DFT results

[HISS] ScCoFeGe₂ (No. 119), (100) slab, 3.9 Å film: net spin moment = 1.0 μB/atom
[r2SCAN meta-GGA] Cu₂ZnSnSe₂Te₂ (No. 42), neutral point defect V_Se, 32-atom cell, from the pure elements: formation enthalpy = 2.0 eV
[r2SCAN meta-GGA] RbCl2 (I4/mmm), neutral Rb vacancy, 30-atom cell, Rb-rich: formation enthalpy = 5.6 eV
[r2SCAN+SOC] PrMnSi (P4/nmm): density of electronic states g(E) within roughly 0.2 eV on either side of the Fermi level = 0.846 states/eV per atom, max. atomic spin moment ms = 2.113 μB, maximum absolute site-resolved orbital moment m_orb = 0.436 μB; vs measured: PrMnSi (Pmmn): ordered moment = 2.86 μB (for Mn, 2 K, neutron powder diffraction)
[DFT-LDA] Li3IrO4 (P-1), neutral Li vacancy (site 2 of 2), 32-atom cell (remark: doubtful: the moment doesn't fit the electron count, so bands are partly filled on this k-mesh): total spin moment ms of the cell = 0.688 μB, max. atomic spin moment ms = 0.869 μB
[vdW-DF3-opt2] ordered Mg₀.₂Cd₀.₈Se (No. 8), (010) slab, 8.6 Å film: VBM depth below vacuum = 6.0 eV
[r2SCAN+rVV10] Al₂BP₂As (No. 156): theoretical width of the largest electronic gap close to EF = 0.857 eV, theoretical energy gap between occupied and unoccupied states = 0.857 eV
[HSE06 hybrid DFT] Rb2PdF6 (Fm-3m), (111) surface, 4.9 Å film: E_surf = 0.1 J/m^2
[SevenNet-0 (machine-learned potential)] Rb2NaRuF6 (Fm-3m), (110) surface, 9.0 Å film: E_surf = 0.4 J/m^2
[r2SCAN meta-GGA] ScRu4Sn3 (I4/mmm), As substituting for Sn (site 2 of 2), 1 in 12: density of electronic states g(E) within roughly 0.4 eV on either side of the Fermi level = 0.235 states/eV per atom
[r2SCAN meta-GGA] Y3AuZn2 (P-3m1): a-axis length = 5.045 angstrom, c = 6.198 angstrom, volumetric mass density = 7.225 g cm⁻³, ⟨dNN⟩ = 3.037 angstrom, minimum nearest-neighbour distance = 3.021 angstrom
[rev-vdW-DF2] RbSnCl₃ (No. 38), (010) slab, 15.2 Å film (remark: doubtful: the cells may differ in a second way, such as a distortion that only some of them made, so their differences needn't come from the stated change): theoretical E_gap = 2.3 eV